At the r2SCAN level, orthorhombic InGa₃As₃Bi [Amm2] (P = 1 GPa) shows a calculated band gap Eg of 0.00 eV.
At the GLLB-SC level, rhombohedral AlInPAs [R3m] shows a calculated band gap Eg of 1.73 eV.
At the HSE06@PBE level, rhombohedral MgSrOS [R3m] (P = 8 GPa) shows a calculated band gap Eg of 3.53 eV.
At the HSE06@PBE level, tetragonal Pb₃S₂Se [I4/mmm] (-1% biaxial strain parallel to (001)) shows a calculated band gap Eg of 0.43 eV.
According to PBE, monoclinic ZrSi₃O₈ [C2] has a calculated band gap Eg of 5.22 eV.
According to r2SCAN, a freestanding sheet of GaSbSe₃ (constrained to the InSbSe₃ lattice) has a calculated band gap Eg of 0.00 eV.
Experimentally, InP (P63mc) has a band gap of 1.42 eV (nanostructure, 300 K, photoluminescence). According to PBE+D3(BJ), wurtzite InP [P63mc] (+1% uniaxial strain along [0001]) has a calculated band gap Eg of 0.57 eV.
According to r2SCAN, hexagonal TaRuCN [P6₃mc] has a calculated band gap Eg of 0.00 eV.